LDA run on Cs2 Ge3 Te8 Zn1 in P212121 finished: ΔEf = -0.38 eV/atom
optB86b-vdW run on half-Heusler GdPdBi finished: ΔEf = -0.94 eV/atom
rev-vdW-DF2 run on tetragonal TlInTe2 finished: longitudinal velocity of sound = 2.46 km/s, transverse sound velocity vt = 1.41 km/s, Debye temperature (ΘD) = 145 K; vs experiment: Debye temperature 148 K (TlSe type)
HSEsol run on rock-salt CoO in Fm-3m finished: high-frequency dielectric constant = 5.09; vs experiment: electronic permittivity 5 (rocksalt, paramagnetic, single crystal, 300 K, infrared reflectivity fit up to 2000 cm-1)
MS2 run on Cr3Si (chromium silicide) in Pm-3n finished: net magnetic moment μ = 0.00 μB/atom
GGA-PBE run on brownmillerite Ca2Fe2O5 finished: ΔEf = -2.08 eV/atom; vs experiment: formation enthalpy -2140 kJ/mol, or -2.46 eV/atom (298 K, thermochemical tables)
optB88-vdW run on B3 Ba6 S12 Sb1 in P21/c finished: V/N = 25.6 A^3/atom; vs experiment: volume 25.59 Å³/atom (293 K, diffraction)
LDA run on β-PdH finished: ΔEf = -0.23 eV/atom
r2SCAN+D3 run on CaV2O6 (calcium vanadium oxide) in C2/m finished: V/N = 13.6 A^3/atom
PBE0 run on O3 Pb1 Si1 in P2/c finished: computed smallest valence-to-conduction band separation at the same k-point = 5.06 eV
optB88-vdW run on Ba1 Cu2 Ge1 S4 in P3121 finished: ΔEf = -0.91 eV/atom
B3LYP run on Ba3 Er2 P4 S16 in Pbcn, on the r2SCAN structure (remark: 4f levels left out) finished: computed smallest valence-to-conduction band separation at the same k-point = 3.82 eV
r2SCAN+D3 run on brannerite-type MgV2O6 finished: lattice parameter along the a axis = 9.252 angstrom, lattice parameter b = 3.450 angstrom, cell parameter along the c axis = 6.682 angstrom, β = 112.90 degrees; vs experiment: a = 9.279, b = 3.502, c = 6.731 Å (powder, X-ray diffraction, on the paper's own axes)
HSEsol run on V4O7 in P-1 finished: μ_spin(V) = 1.45 μ_B
HSEsol run on B1 HfN finished: V/N = 11.3 A^3/atom; vs experiment: volume 11.53 Å³/atom (diffraction)
r2SCAN+D3 run on H1 K1 O1 in P21/c finished: computed smallest valence-to-conduction band separation at the same k-point = 4.71 eV
PBE0 run on chalcopyrite ZnSnP2 (remark: the highest of several in any direction) finished: νLO(Γ) = 371 cm^-1
r²SCAN run on zircon-type HoPO4 finished: V/N = 11.8 A^3/atom; vs experiment: volume 11.86 Å³/atom (diffraction)
HSE06 run on monoclinic CdSiO3 finished: computed energy band gap = 4.42 eV; vs experiment: band gap 5.1 eV (powder, 10 K, synchrotron UV-VUV luminescence excitation edge)
r2SCANh run on brunogeierite (Fe2GeO4) finished: ΔEf = -1.69 eV/atom
r2SCAN+D4 run on TaCl5 (tantalum chloride) in C2/m finished: ΔEf = -1.65 eV/atom; vs experiment: formation enthalpy -859 kJ/mol (monoclinic, 298 K)
vdW-DF2 run on Cu finished: longitudinal velocity of sound = 4.27 km/s, transverse sound velocity vt = 2.02 km/s, Debye temperature (ΘD) = 282 K; vs experiment: longitudinal speed of sound 5 km/s (298 K), transverse speed of sound 2.27 km/s (298 K), Debye temperature 343 K (low-temperature value)
r2SCANh run on tetragonal WSi2 in I4/mmm finished: rigidity modulus μ of the isotropic aggregate = 218 GPa, isotropic modulus of elasticity E = 503 GPa, Poisson's ratio (polycrystalline average) = 0.155, elastic stiffness c11 = 472 GPa, elastic stiffness c12 = 121 GPa, elastic stiffness c13 = 100 GPa; vs experiment: shear modulus 204 GPa, Young's modulus 468 GPa, Poisson's ratio 0.15 (single crystal, ultrasonic pulse echo at room temperature), C11 442.8 GPa, C12 121.7 GPa, C13 81 GPa
r2SCANh run on HgCr2Se4 (mercury chromium selenide) in Fd-3m finished: computed smallest valence-to-conduction band separation at the same k-point = 0.70 eV; vs experiment: band gap 0.3 eV (20 K, ARPES)